Simulation summary

| formula | space group | case | functional | result | observed |
|---|---|---|---|---|---|
| wurtzstannite Cu<sub>2</sub>ZnSiSe<sub>4</sub> | - | - | r2SCAN meta-GGA | pressure dependence ∂ν<sub>i</sub>/∂P of the highest-frequency vibration 6.1 cm-1/GPa; mode Grüneisen parameter γ of the highest optical phonon 1.05; minimum of −∂ln ω<sub>i</sub>/∂ln V over modes with ω<sub>i</sub> ≥ 50 cm-1 -1.3; elastic bulk modulus 71 GPa | - |
| tetragonal MgHgSe<sub>2</sub> | No. 115 | temperature: 300 K | r²SCAN+rVV10 | upper cut-off frequency enclosing 50% of the integrated spectral thermal conductivity κ(ω) 47 1/cm; upper cut-off frequency enclosing 90% of the integrated spectral thermal conductivity κ(ω) 95 1/cm | - |
| In2(C2O4)(SeO3)2·4H2O | P-1 | holes | HSE06 + SOC | thermopower S with 1e+18 carriers/cm³ at 300 K 640 uV/K; thermopower S with 1e+19 carriers/cm³ at 300 K 442 uV/K; thermopower S with 1e+20 carriers/cm³ at 300 K 246 uV/K; thermopower S with 1e+21 carriers/cm³ at 300 K 77 uV/K | - |
| rhombohedral Zn<sub>2</sub>Sc<sub>2</sub>O<sub>5</sub> | No. 160 | - | r2SCAN meta-GGA | maximum phonon wavenumber 796 1/cm; highest zone-centre LO frequency 779 1/cm; average phonon frequency 338 1/cm; Debye temperature θ<sub>D</sub> from the average phonon frequency 647 K; maximum phonon gap 0 1/cm; zero-point energy 62.8 meV/atom | - |
| trigonal Sr<sub>2</sub>CaS<sub>3</sub> | No. 164 | electrons | HSE06 + SOC | thermopower S with 1e+18 carriers/cm³ at 600 K -584 uV/K; thermopower S with 1e+19 carriers/cm³ at 600 K -387 uV/K; thermopower S with 1e+20 carriers/cm³ at 600 K -198 uV/K; thermopower S with 1e+21 carriers/cm³ at 600 K -61 uV/K | - |
| Cu2ZnGeTe4 | I-4 | holes | HSE06 + SOC | maximum PF/τ at 300 K 4.6 ×10¹⁰ W/(m K² s); maximum PF/τ at 600 K 15 ×10¹⁰ W/(m K² s); maximum PF/τ at 900 K 32 ×10¹⁰ W/(m K² s) | - |
| rhombohedral MnV<sub>2</sub>Se<sub>4</sub>S<sub>2</sub> | No. 160 | - | r²SCAN+rVV10 | average frequency weighted by the Mn partial VDOS 201 1/cm; average frequency weighted by the V partial VDOS 255 1/cm; average frequency weighted by the Se partial VDOS 161 1/cm; average frequency weighted by the S partial VDOS 212 1/cm | - |
| Zr2ON2 | I4/mmm | - | r2SCAN meta-GGA | vibrational free energy at 50 K 70 meV/atom; vibrational free energy at 100 K 68 meV/atom; vibrational free energy at 200 K 60 meV/atom; vibrational free energy at 298 K 44 meV/atom; vibrational free energy at 600 K -40 meV/atom; vibrational free energy at 1000 K -207 meV/atom | - |
| 2H delafossite CuAlO<sub>2</sub> | - | electrons | PBEsol on HSE06 bands | m*<sub>DOS</sub> (all valleys, 300 K) 0.80 mₑ; effective DOS at 300 K 1.8 ×10¹⁹ per cm³; calculated Seebeck coefficient S at 300 K and 1 × 10¹⁸ cm⁻³ -420 uV/K; modeled (S²σ)_max at 300 K 10 μW/(cm K²); electronic contribution to the dielectric constant 4.70; ε<sub>s</sub> 8.5 | - |
| monoclinic In<sub>2</sub>Te<sub>2</sub>Se | No. 9 | temperature: 600 K | r²SCAN+rVV10 | phonon thermal conductivity 0.83 W/m-K; κ<sub>L</sub> (isotopically pure) 0.83 W/m-K; lattice thermal conductivity at a grain size of 100 nm 0.65 W/m-K; lattice thermal diffusivity (D<sub>lat</sub>) 0.69 mm²/s; isochoric heat capacity Cv 1.21 MJ/(m³ K); heat-capacity-weighted anharmonic phonon linewidth as a percentage of frequency 5.5 | - |
| CdSb-type ZnSb | - | - | r2SCAN meta-GGA | average frequency weighted by the Zn partial VDOS 122 1/cm; average frequency weighted by the Sb partial VDOS 119 1/cm | - |
| rhombohedral In<sub>3</sub>Te<sub>4</sub> | No. 166 | - | r²SCAN+rVV10 | 298 K rms displacement ⟨u_c²⟩^(1/2) of indium atoms 0.147 Å; rms vibrational amplitude of indium in a direction perpendicular to c at 298 K 0.132 Å; 298 K rms displacement ⟨u_c²⟩^(1/2) of tellurium atoms 0.122 Å; rms vibrational amplitude of tellurium in a direction perpendicular to c at 298 K 0.127 Å | - |
| hexagonal VMo<sub>3</sub>Se<sub>8</sub> | No. 187 | temperature: 300 K | r²SCAN+rVV10 | intragranular κ<sub>lat</sub> along the a axis (grain size 100 nm) 20 W/m-K; κ<sub>L</sub> ∥ b (within one 100 nm grain) 20 W/m-K; c-axis lattice thermal conductivity of a single 100 nm grain 0.46 W/m-K | - |
| cubic V | No. 229 | - | r2SCAN meta-GGA | average linear thermal expansivity at T = 300 K 8.5 ppm/K; mean α<sub>L</sub> (300–1000 K) 9.2 ppm/K; full-QHA average linear expansion coefficient α at 300 K 8.8 ppm/K; electronic component α<sub>e</sub> of the coefficient of thermal expansion 0.3 ppm/K; average Gruneisen parameter at 300 K 1.59; isochoric temperature derivative of pressure at 300 K 4.8 MPa/K | linear thermal expansion coefficient = 8.3 10⁻⁶/K (286 to 373 K), Grüneisen parameter = 1.23 (298 K, ultrasonic bulk modulus with handbook expansion and heat capacity) |
| cubic ThO<sub>2</sub> | No. 225 | holes | r²SCAN + SOC | thermopower S with 1e+18 carriers/cm³ at 600 K 850 uV/K; thermopower S with 1e+19 carriers/cm³ at 600 K 651 uV/K; thermopower S with 1e+20 carriers/cm³ at 600 K 454 uV/K; thermopower S with 1e+21 carriers/cm³ at 600 K 260 uV/K | - |
| ordered inverse spinel MgGa<sub>2</sub>O<sub>4</sub> | No. 91 | electrons | r²SCAN + SOC | thermopower S with 1e+18 carriers/cm³ at 600 K -430 uV/K; thermopower S with 1e+19 carriers/cm³ at 600 K -237 uV/K; thermopower S with 1e+20 carriers/cm³ at 600 K -84 uV/K | - |